[HISS] tetragonal Cr2CoB2 [P4/mbm, No. 127], (101)-oriented surface, slab thickness = 6.5 Å: density of states N(E) averaged over approximately EF ± 0.2 eV = 0.161 states/eV per atom, spin polarisation in the vicinity of the Fermi level = 11.21 %, highest spin moment of any atom = 3.501 μB
[rVV10] monoclinic In4SSeTe4 [Cm, No. 8]: atomic volume = 30.2 Å³ per atom
[r²SCAN] tetragonal Fe4IrAl5 [P4/mmm, No. 123], (110)-oriented surface, slab thickness = 6.1 Å: WF = 4.63 eV
[PBEsol] cubic ScHfRhCo [F-43m, No. 216]: density of states N(E) averaged over approximately EF ± 0.4 eV = 0.726 states/eV per atom, spin polarisation in the vicinity of the Fermi level = 4.58 %, highest spin moment of any atom = 0.564 μB
[PBEsol] hexagonal Ba4Rh2AuZn [P-6m2, No. 187], (11-20)-oriented surface, slab thickness = 4.5 Å: surface energy γ = 0.53 J/m2
[PBEsol] CaAgGa4 [C2/m], (110) surface, 10.2 Å film: surface energy γ = 0.80 J/m2
[PBEsol] triclinic In2PSb [P-1, No. 2], As dopant on a P site (As_P) (6-fold site), site fraction 1/9: a-axis lattice constant = 3.999 Å, unit-cell parameter b = 7.706 Å, c-axis length = 10.43 Å, average distance from the dopant site to its 6 nearest neighbors = 2.821 Å, ΔV/V (per-atom volumes) = 0.672 %
[r²SCAN] cubic ZrRhAs [F-43m, No. 216]: atomic volume = 18.7 Å³ per atom
[r²SCAN] hexagonal Ru2CoCu [P-6m2, No. 187], (11-20)-oriented surface, slab thickness = 5.2 Å: magnetic moment per atom = 1.18 μB per atom
[r2SCAN+D3(BJ)] Ti3Ag2 [I4/mmm], neutral Ti-on-Ag antisite, 25-atom cell: density of states N(E) averaged over approximately EF ± 0.4 eV = 1.102 states/eV per atom
[HSE06] Y2InAlN4 [Pm], neutral Al vacancy, 32-atom cell: average outward movement of the atoms coordinating the defect site = 0.478 Å, largest displacement of a host atom = 0.757 Å
[HISS] rhombohedral LiInSe2 [R-3m, No. 166], (10-10)-oriented surface, slab thickness = 11.2 Å: WF = 5.63 eV
[HISS] orthorhombic ZnInNO [Pmc2_1, No. 26], neutral In vacancy (V_In), 32 atoms/cell: calculated maximum gap around the Fermi energy = 1.355 eV, calculated electronic gap between occupied and empty levels = 0.376 eV, net spin magnetisation per cell = 3 μB, highest spin moment of any atom = 0.794 μB
[PBEsol] cubic NiCuAl2 [Fm-3m, No. 225], (110)-oriented surface, slab thickness = 6.2 Å: WF = 4.74 eV
[BEEF-vdW] chalcopyrite AgAlTe2: atomic volume = 32.2 Å³ per atom [measured: volume = 29.31 Å³/atom (diffraction)]
[PBEsol] orthorhombic Sn3CdTe4 [Cmmm, No. 65]: atomic volume = 29.8 Å³ per atom